crystal & space group & case & functional & remark & atomic volume [Å³/atom] & experiment \\
\hline
RbKH$_{2}$F$_{4}$ & I422, #97 & - & PET-MAD-S 1.6 (machine-learned potential) & - & 14.4 & - \\
Y-Ta-Ni compound YTa$_{2}$Ni$_{2}$ & I4/mmm, #139 & - & N12 & - & 17.5 & - \\
aluminum thiophosphate & I-4, #82 & +0.5% (001) biaxial strain & OFR2 & - & 22.1 & unstrained AlPS4 (P222): volume = 23.99 Å³/atom (diffraction) \\
Mn-Mo compound Mn$_{3}$Mo & Immm, #71 & - & r²SCAN & doubtful & 14.4 & - \\
CaOCl & C2/m, #12 & - & MACE-MPA-0+D3(BJ) (machine-learned potential) & - & 19.4 & - \\
tetragonal strontium carbide & - & -3% (001) biaxial strain & LAK & - & 18.3 & unstrained SrC2 (I4/mmm): volume = 19.09 Å³/atom (diffraction) \\
ZrTiSnTe6 & P3m1 & - & r2SCAN+D3(BJ) & - & 30.2 & - \\
HfTaNbC2 & C2 & - & GGA-PBEsol & - & 13.5 & - \\
Pb$_{2}$SeTe & R-3m, #166 & +1.5% (0001) biaxial strain & HISS+SOC & - & 31.8 & - \\
Ba2NH & R3m & - & r²SCAN & - & 23.6 & Ba2NH (R-3m): volume = 23.97 Å³/atom (293 K, diffraction) \\
BaSr3Mg2Sb4 & Cm & - & vdW-DF & - & 37.4 & - \\
SnSSe & I4$_{1}$md, #109 & - & PET-MAD-S 1.6 (machine-learned potential) & - & 25.3 & - \\
Sr-Mg-Ni-Ga compound SrMgNiGa & R3m, #160 & - & DFT-LDA & - & 21.5 & - \\
calcium nitride hydride & P-3m1, #164 & - & GGA-PBEsol & - & 15.7 & Ca2NH (Fd-3m): volume = 16.28 Å³/atom (293 K, diffraction) \\
SnBe$_{2}$GeAs$_{4}$ & I-4, #82 & - & HSE & - & 20.9 & - \\
NiAu2CuSn2 & Immm & at 4 GPa & rev-vdW-DF2 & - & 17.2 & - \\